{"formula": "La3ScGe3", "sg": "P-6m2, no. 187", "case": "(11-20) facet, 9.4 Å thick film", "xc": "r2SCAN", "conduction band minimum below the vacuum level [eV]": 3.0}
{"formula": "zinc-blende ZnS", "case": "(110) facet, 11.6 Å thick film", "xc": "LAK", "conduction band minimum below the vacuum level [eV]": 3.2, "experiment": "electron affinity 3.8 eV ((110) face, photoemission ionisation energy minus band gap)"}
{"formula": "ZrTi3O8", "sg": "Pm", "case": "Nb substituting for Ti (site 3 of 3), 1 in 6", "xc": "r2SCAN", "lattice parameter a [Å]": 6.158, "b [Å]": 3.878, "mean dopant–neighbour distance over the 5 closest atoms [Å]": 1.937, "relative change in mean atomic volume [%]": 3.313}
{"formula": "bcc Fe", "sg": "Im-3m", "case": "(110) surface, 9.9 Å film", "xc": "AM05", "DOS near E_F (about ±0.2 eV) [states/eV per atom]": 1.135, "spin polarisation in the vicinity of the Fermi level [%]": 21.96, "largest single-site spin moment (m_max) [Bohr magnetons]": 2.481}
{"formula": "GaAlNAs", "sg": "P3m1, no. 156", "case": "(11-20) facet, 5.3 Å thick film", "xc": "LDA", "remark": "doubtful: it includes the strain energy of another functional's geometry", "γ_surf [J m-2]": 0.6}
{"formula": "ordered Hg0.5Zn0.5Te", "sg": "P3m1, no. 156", "case": "(11-20) facet, 4.5 Å thick film", "xc": "PBEsol", "remark": "doubtful: it includes the strain energy of another functional's geometry", "γ_surf [J m-2]": 0.2}
{"formula": "InScAl2O6", "sg": "P21/c, no. 14", "case": "(001) facet, 5.1 Å thick film", "xc": "vdW-DF-cx", "calculated E_g (direct) [eV]": 2.155}
{"formula": "cinnabar-type CdTe", "case": "(10-10) facet, 13.1 Å thick film", "xc": "PBEsol", "average nearest-neighbor distance ⟨d_NN⟩ [Å]": 2.750, "film thickness (nucleus to nucleus) [Å]": 12.43, "smallest interatomic separation [Å]": 2.703}
{"formula": "Li2HfWO6", "sg": "R3, no. 146", "case": "Ni_Li (3-fold site), sublattice concentration 1/8", "xc": "PBE", "lattice parameter a [Å]": 5.212, "c-axis length [Å]": 13.99, "mean dopant–neighbour distance over the 3 closest atoms [Å]": 2.076, "relative change in mean atomic volume [%]": 0.532}
{"formula": "β-WB", "sg": "Cmcm, no. 63", "case": "(001) facet, 7.8 Å thick film", "xc": "r2SCAN", "work function φ [eV]": 4.6}
{"formula": "In3PAs2", "sg": "P3m1, no. 156", "case": "(11-20) facet, 6.4 Å thick film", "xc": "PBE", "conduction band minimum below the vacuum level [eV]": 4.4}
{"formula": "SnSi5", "sg": "Imm2, no. 44", "xc": "HSE06@PBE", "calculated E_g (direct) [eV]": 1.132}
{"formula": "NaCuO2", "sg": "C2/m", "case": "Zn substituting for Cu, 1 in 6", "xc": "PBE", "substitution energy E_sub [eV]": -0.4}
{"formula": "ordered Sc0.6In0.4N", "sg": "I4/mmm, no. 139", "xc": "SevenNet-l3i5 (machine-learned potential)", "remark": "without LO-TO splitting", "highest optical phonon frequency at Γ [cm⁻¹]": 583}
{"formula": "cubic SrF2", "sg": "Fm-3m, no. 225", "case": "(111) facet, 10.1 Å thick film", "xc": "HSE06@PBE", "calculated E_g (direct) [eV]": 8.377}
{"formula": "Ge2Si", "sg": "F222, no. 22", "case": "Si_Ge^{0} (next to 2 Ge and 2 Si), biaxially strained by -1% in the (110) plane ({100} in cubic notation), cell of 30 atoms", "xc": "PBEsol", "average outward relaxation of the first-neighbor shell around the defect [Å]": -0.040, "maximum host-atom displacement [Å]": 0.040}